Within GGA-PBEsol, BeMg₃S₂Se₂ (No. 160) is found to have a bulk elastic modulus of 58 GPa.

GaAl₃Sb₄ (No. 38) was studied in r2SCAN meta-GGA, where its computed direct band gap equals 0.838 eV.

Within rVV10, Ca2Al2Se5 (P-3m1) (+0.5% biaxial strain in the (0001) plane) is found to have a lowest zone-centre optic mode frequency (negative when imaginary) of 37.52 1/cm.

Within r2SCAN meta-GGA, GaS₂ (No. 1) is found to have an a of 3.699 Å, a lattice parameter c of 6.838 Å, a calculated density of 3.219 g/cc, an average distance from each atom to its closest neighbor of 2.181 Å and a mean nearest-neighbour (NN) distance of sulfur for a coordination number of 2 of 2.233 Å.

HgZnSe₂ (No. 122) was studied in r²SCAN+D3(BJ)-ATM, where its average volume per atom equals 26 Å^3/atom.

Within mBEEF, MgTe (magnesium telluride) (No. 160) (+0.5% biaxial strain in the (0001) plane) is found to have an E_strain of 0.376 meV per atom and a half-trace of the in-plane stress tensor (compression negative) of 0.363 GPa.

Within GGA-PBEsol, Mg₂NiCu₃ (No. 166) (on the lattice of Mg2IrCu3) is found to have a room-temperature resistivity of 7 μΩ·cm.

Ti8ZnCd (Cmmm) was studied in optB88-vdW (remark: doubtful: it includes the strain energy of another functional's geometry), where its formation energy per atom equals 0.0 eV/atom.

TiSTe (No. 164) was studied in r²SCAN+rVV10, where its lowest zone-centre optic mode frequency (negative when imaginary) equals 32.36 1/cm.

Within HSE06 hybrid DFT, LaTiRh₂Zn (No. 119) (remark: without LO-TO splitting) is found to have a top zone-centre optical mode of 249 1/cm.

Within GGA-PBEsol, SrWF₆ (No. 149) is found to have an average volume per atom of 17 Å^3/atom.

CaLu₂AlO (No. 123) was studied in HSE06 hybrid DFT, where its computed energy band gap equals 0.0 eV.

Within DD-r²SCANH, Pb4Mg2S3Se3 (C2/m) is found to have a computed energy band gap of 1.3 eV.

LuNi₂B₂C (lutetium nickel borocarbide) (No. 139) (+1% uniaxial strain along [001]) was studied in r2SCAN meta-GGA, where its ab-plane electron-phonon resistivity at 300 K equals 46.89 μΩ·cm, its phonon-induced electrical resistivity in the c direction at 300 K equals 46.37 μΩ·cm, its total EPC strength λ equals 1.300 and its mean free path of electrons at 300 K equals 2.699 nm. Experimentally, unstrained LuNi2B2C (I4/mmm) has a resistivity of 46.8 μΩ cm (single crystal, in the basal plane, 295 K, in-plane resistivity), a resistivity of 36 μΩ cm (single crystal, 300 K, dc transport) and an electron–phonon coupling constant of 1.14 (single crystal, by McMillan's formula, from Tc and the Debye temperature).

WTaS₂Se₂ (No. 187) was studied in rVV10, where its average volume per atom equals 21 Å^3/atom.

CsCP (No. 160) was studied in HSE06 hybrid DFT, where its average volume per atom equals 42 Å^3/atom.

antiperovskite Ca₃SnO (No. 221) was studied in GGA-PBEsol, where its G_Hill equals 49.78 GPa, its E_Hill equals 117.0 GPa, its single-crystal elastic constant C11 equals 118.5 GPa, its single-crystal elastic constant C12 equals 30.66 GPa, its single-crystal elastic constant C44 equals 54.11 GPa and its νH equals 0.175.

LaGa3Al4 (P4/mmm) was studied in N12, where its formation energy per atom equals -0.3 eV/atom.

Na₂TiF₆ (sodium hexafluorotitanate) (No. 189) was studied in PET-MAD-S 1.6 (machine-learned potential) (remark: without LO-TO splitting), where its top zone-centre optical mode equals 524 1/cm.

Within r2SCAN meta-GGA, Fe10SiGe (C2/m) is found to have a DOS within ~0.4 eV of EF of 0.566 states/eV per atom, a DOS spin polarization near EF of -37.42 % and a largest on-site spin moment of 2.770 Bohr magnetons.

Within MVS, CdAl₄As₄S (No. 160) (+1% biaxial strain in the (10-10) plane, other dimensions held) is found to have a computed direct band gap of 2.555 eV.

LiCd2GaS4 (I-42m) (-1.5% biaxial strain in the (001) plane) was studied in HSE06 hybrid DFT (remark: without LO-TO splitting), where its top zone-centre optical mode equals 345 1/cm.

In3Ga2Al2As7 (I-4m2) was studied in TPSS (remark: doubtful: it includes the strain energy of another functional's geometry), where its formation energy per atom equals -0.3 eV/atom.

alpha-Zr₂N₂S (-0.8% uniaxial strain along [0001]) was studied in PBEsol on HSE06 bands + spin-orbit coupling, where its directionally averaged electron mobility at 300 K equals 200.7 cm²/Vs, its μe along the stress axis at 300 K equals 124.1 cm²/Vs, its mean electron mobility transverse to the applied stress at 300 K equals 239.0 cm²/Vs, its hole mobility at 300 K averaged over x, y and z equals 199.9 cm²/Vs, its hole mobility along the stress direction at 300 K equals 227.3 cm²/Vs and its average μh normal to the stress axis at 300 K equals 186.2 cm²/Vs.